Crystal	Symmetry	System	measured	Method	Remark	Result
AgCu5	Amm2	(010) surface, 6.6 Å film	-	EAM (force field)	-	surface energy 1.30 J/m2
Ta3Ni2	I4/mmm	(110) surface, 6.7 Å film	-	HSEsol	-	work function 4.59 eV
InGa2Al2Sb5	Cm	(010) surface, 8.8 Å film	-	DFT (PBEsol)	-	ionization energy 4.70 eV
Ru4NbHf5	P4/mmm, tetragonal	(101) facet, 12.6 Å thick layer	-	optB88-vdW	-	work function 3.99 eV
CaLaPd2As2	P-3m1	neutral As vacancy, 24-atom cell, from the pure elements	-	HSE06 hybrid DFT	doubtful: it includes the strain energy of another functional's geometry	defect formation energy 3.33 eV
CuRbCl3	C2/c, monoclinic	point defect Va_Cl^{0} (site 2 of 3), 40 atoms per supercell	-	DFT (PBEsol)	-	largest spin moment on one atom 0.504 μB
TlCs2Sb	Imm2, orthorhombic	(100) facet, 11.5 Å thick layer	-	HLE16	-	ionization energy 2.26 eV
ordered In0.5Ga0.5As	I-42m, tetragonal	point defect Pb_Ga (site 2 of 2), Pb doping level: 12.5%	-	r2SCAN meta-GGA	-	lattice constant a 5.956 Å; lattice constant c 23.67 Å; mean distance from the doped site to its 4 nearest neighbours 2.763 Å; change in volume per atom 2.882 %
AlGeO3	P-31m, trigonal	-	-	HSE06 hybrid DFT	-	energy of formation -2.40 eV/atom
La5NS4	R-3m, rhombohedral	(010) facet, 7.9 Å thick layer	-	BLYP	doubtful: it includes the strain energy of another functional's geometry	surface energy 0.83 J/m2
β-Ga2Se3	Cc, monoclinic	-	a = 6.661, b = 11.652, c = 6.649 Å (X-ray powder diffraction, on the paper's own axes)	r2SCAN meta-GGA	-	lattice constant a 6.721 Å; lattice constant b 11.82 Å; lattice constant c 6.691 Å
NbAu2Ag	P4/mmm	(110) surface, 6.1 Å film	-	r2SCAN meta-GGA	-	density of states within about 0.2 eV of the Fermi level 0.616 states/eV per atom
MoLiRbO4	P6_3, hexagonal	-	-	HSE06+BSE	-	binding energy of the lowest direct exciton 3.153 eV; energy of the lowest bright exciton 4.205 eV; refractive index at 589 nm with excitons 1.720
AlAu	P-31m, trigonal	point defect Tl_Al, 1 in every 18 substituted	-	DFT (PBEsol)	-	substitution energy 1.57 eV
YCuPb	-	(10-10) film, about 8 Å thick	-	MS0	-	work function 4.43 eV
CuIr3La4	Pmm2, orthorhombic	point defect Cu_Ir^{0} (site 2 of 3), pure-element reservoirs, 32-atom supercell	-	r2SCAN meta-GGA	-	defect formation energy 0.85 eV